Simulation summary

## sodium manganese trifluoride (NaMnF₃) (space group Pnma)
HSE06 hybrid DFT results
second-order elastic constant C33: 95.5 GPa
second-order elastic constant C44: 23.1 GPa
second-order elastic constant C66: 27.1 GPa

## manganese(II) sulfate (MnSO₄) (space group Cmcm)
optB88-vdW results
V/N: 12 Å^3/atom
experiment: volume = 12.09 Å³/atom (diffraction)